DFT results

hybrid DFT (HSE06) run on TlPb6BiNiSi6O21 (space group P-1) finished: calculated least direct gap = 4.07 eV
hybrid DFT (HSE06) run on Al4CdAs4S (space group #160) finished: calculated least direct gap = 2.38 eV
HSE06+D3 run on Li5Mg2Bi2Sb (space group R3m) finished: calculated least direct gap = 1.01 eV, density = 5.44 g/cm³, energy above competing phases = 47 meV/atom
r2SCANh run on anti-B-sesquioxide-type Mg3N2 finished: calculated least direct gap = 2.82 eV, density = 2.94 g/cm³, energy above competing phases = 92 meV/atom [experimental value: Mg3N2 (Ia-3): band gap = 2.8 eV; Mg3N2 (Mn2O3 type, Ia-3): density = 2.705 g/cm³ (X-ray)]
hybrid DFT (HSE06) run on Sr2Sb2O7 (space group #74) finished: calculated least direct gap = 3.67 eV
hybrid DFT (HSE06) run on Y2CS (space group R-3m) finished: calculated least direct gap = 0.74 eV
hybrid DFT (HSE06) run on Sc2CuKTe4 (space group #63) finished: calculated least direct gap = 1.25 eV, density = 5.09 g/cm³, energy above competing phases = 44 meV/atom
HSEsol run on Sn2Ba6NCl (space group #14) finished: calculated least direct gap = 0.79 eV, density = 5.04 g/cm³, energy above competing phases = -13 meV/atom
hybrid DFT (HSE06) run on YOI (space group #62) finished: calculated least direct gap = 4.46 eV, calculated band gap with spin-orbit coupling = 4.16 eV
r2SCAN+U run on double perovskite IrNiLa2O6 finished: calculated least direct gap = 0.19 eV
hybrid DFT (HSE06) run on ZnGeTe2 (space group #160) finished: calculated least direct gap = 1.05 eV, density = 5.21 g/cm³, energy above competing phases = 136 meV/atom
hybrid DFT (HSE06) run on SnCdHgS4 (space group #74) finished: calculated least direct gap = 0.90 eV